## Nb2TaRu3 [P4/mmm]
vdW-DF-cx results
volume: 15.6 Å³ per atom

## rutile ZnF2 [P42/mnm], at 6 GPa
DFT-PBEsol results
lowest optical phonon at the zone centre (negative if imaginary): -46.01 cm⁻¹

## Mo
DFT (LDA) results
density of states within about 0.4 eV of the Fermi level: 0.631 states/eV per atom
shear modulus (Hill average): 127.1 GPa
Young's modulus (Hill average): 333.1 GPa
elastic constant C11: 512.7 GPa
elastic constant C12: 182.1 GPa
elastic constant C44: 106.6 GPa
experiment: shear modulus = 120 GPa (polycrystal, arc-cast), Young's modulus = 331 GPa (wire filament), C11 = 460 GPa (single crystal, 293 K, ultrasonic), C12 = 176 GPa (bcc, single crystal, 298 K), C44 = 109 GPa (single crystal, 293 K)

## ordered MgTe0.75Se0.25 [#8]
DFT (LDA) results
volume: 30.4 Å³ per atom

## B2 PdCu [Pm-3m], at 10 GPa
DFT-PBEsol results
theoretical band gap: 0.00 eV
experiment: PdCu (Pm-3m) at ambient pressure: band gap = 0 eV (metallic, no gap)

## Mo2Al3 [I4/mmm]
DFT-PBEsol results
elastic constant C33: 256.2 GPa
elastic constant C44: 100.0 GPa
Drude plasma energy (mean over directions): 4.349 eV
Drude plasma energy (in the basal plane): 4.533 eV
Drude plasma energy (along c): 3.955 eV
resistivity times mean free path, ρλ (mean over directions): 12.13 10⁻¹⁶ Ω m²

## shandite Ni3Sn2S2, under 2.5 GPa pressure
DFT-r2SCAN results
density of states within about 0.2 eV of the Fermi level: 0.425 states/eV per atom

## otavite (CdCO3) [R-3c]
SevenNet-l3i5 (machine-learned potential) results
energy of formation: -1.37 eV per atom
experiment: formation enthalpy = -750.6 kJ/mol (otavite, 298 K)

## Heusler TiCu2In [#225]
DFT (LDA) results
volume: 14.1 Å³ per atom
experiment: volume = 15.05 Å³/atom (diffraction)

## B4As3N [#215]
DFT-PBEsol results
highest zone-centre vibration of the computed cell: 807.8 cm⁻¹
energy of mixing from BN and BAs in the F-43m structure: 445.5 meV/atom

## NiCu2In [#216]
DFT-PBE results
density of states within about 0.2 eV of the Fermi level: 0.434 states/eV per atom
mean Fermi velocity: 8.057 10⁵ m/s

## WC-type HfS [#187]
DFT-PBEsol results
bulk modulus: 168 GPa

## fluorite-type HgF2
DFT-PBEsol results
mean electron mass: 0.26 electron masses

## MoP [#187], under 6 GPa pressure
DFT-PBEsol results
density of states within about 0.2 eV of the Fermi level: 0.365 states/eV per atom
mean Fermi velocity: 6.552 10⁵ m/s
Drude plasma energy (mean over directions): 5.698 eV
Drude plasma energy (in the basal plane): 5.388 eV
Drude plasma energy (along c): 6.271 eV
resistivity times mean free path, ρλ (mean over directions): 10.87 10⁻¹⁶ Ω m²

## Pd, biaxially strained by -3% in the (001) plane
DFT-r2SCAN results
volume: 14.7 Å³ per atom
experiment: unstrained Pd (Fm-3m): volume = 14.75 Å³/atom (diffraction)

## cubic YSn3
DFT-PBEsol results
volume: 25.1 Å³ per atom

## Si2GeSn [P-4m2], -0.5% biaxial strain in the (001) plane
revPBE results
theoretical band gap: 0.23 eV

## Zr2Ni [I4/mcm], at 1.5 GPa
DFT-PBEsol results
resistivity times mean free path, ρλ (along c): 12.59 10⁻¹⁶ Ω m²

## NaTl-type LiZn [Fd-3m]
DFT-PBE results
density of states within about 0.2 eV of the Fermi level: 0.302 states/eV per atom
mean Fermi velocity: 10.34 10⁵ m/s

## cooperite (PtS)
DFT-r2SCAN results
lattice constant a: 3.496 Å
lattice constant c: 6.112 Å
density: 10.10 g/cm³
mean distance to the nearest neighbour: 2.322 Å
experiment: a = 3.47, c = 6.12 Å (cooperite), density = 10.25 g/cm³

## TaW2Ti [Pmmm]
PET-OMAD-S (machine-learned potential) results
volume: 16.1 Å³ per atom

## hcp Re [#194], biaxially strained by +1.2% in the (0001) plane
DFT-PBEsol results
remark: doubtful
mean Fermi velocity: 4.747 10⁵ m/s

## AlB2-type YB2, under 12 GPa pressure
DFT-r2SCAN results
resistivity from phonons at 300 K (in the basal plane): 11.80 μΩ cm
resistivity from phonons at 300 K (along c): 14.04 μΩ cm
electron-phonon coupling constant λ: 0.396
electrons' mean free path at 300 K: 11.10 nm
experiment: YB2 (P6/mmm) at ambient pressure: resistivity = 39 μΩ cm (single crystal, in the basal plane, 293 K), resistivity = 39 μΩ cm (300 K)

## zinc-blende AlAs [F-43m], +1.6% uniaxial strain along [001]
PBE+D3 results
theoretical band gap: 1.43 eV
experiment: unstrained AlAs (cubic, F-43m): band gap = 2.16 eV (indirect)

## TaV2 Laves phase [#227]
WC results
volume: 14.7 Å³ per atom
experiment: volume = 15.29 Å³/atom (diffraction)

## AgSb [#187]
PBE+D3 results
lowest optical phonon at the zone centre (negative if imaginary): 52.88 cm⁻¹

## α-Hf, under 4.5 GPa pressure
PET-OMAD-S (machine-learned potential) results
elastic constant C44: 43.07 GPa
Poisson's ratio (Hill average): 0.310
longitudinal speed of sound in a polycrystal: 3.502 km/s
transverse speed of sound in a polycrystal: 1.838 km/s
elastic Debye temperature: 222.6 K
experiment: Hf (P63/mmc) at ambient pressure: C44 = 55.7 GPa (single crystal, 300 K), Poisson's ratio = 0.26 (293 K), Debye temperature = 252 K (99.96% purity); Hf (hcp, P63/mmc) at ambient pressure: longitudinal speed of sound = 3671 m/s (293 K), transverse speed of sound = 2000 m/s

## AlB2P2As [I-4m2], +1.5% uniaxial strain along [001]
r2SCAN+D4 results
volume: 15.1 Å³ per atom

## Au [Fm-3m]
vdW-DF2 results
elastic constant C44: 25.59 GPa
Poisson's ratio (Hill average): 0.445
longitudinal speed of sound in a polycrystal: 2.827 km/s
transverse speed of sound in a polycrystal: 0.890 km/s
elastic Debye temperature: 111.4 K
experiment: C44 = 42 GPa (fcc, 298 K), Poisson's ratio = 0.44 (fcc), longitudinal speed of sound = 3.24 km/s (approximate), transverse speed of sound = 1.2 km/s (polycrystal, 295 K), Debye temperature = 165 K (fcc)

## InTe [#225], under 4 GPa pressure
DFT-r2SCAN results
electron-phonon coupling constant λ: 0.572
electrons' mean free path at 300 K: 8.001 nm
experiment: InTe (cubic rocksalt, Fm-3m) at ambient pressure: electron–phonon coupling constant = 0.63 (by McMillan's formula, specific heat with McMillan formula)

## C15 LaNi2
DFT-PBEsol results
Poisson's ratio (Hill average): 0.367
longitudinal speed of sound in a polycrystal: 4.248 km/s
transverse speed of sound in a polycrystal: 1.946 km/s
elastic Debye temperature: 260.4 K

## zinc blende Sn0.5Ge0.5
GFN1-xTB (tight binding) results
volume: 28.3 Å³ per atom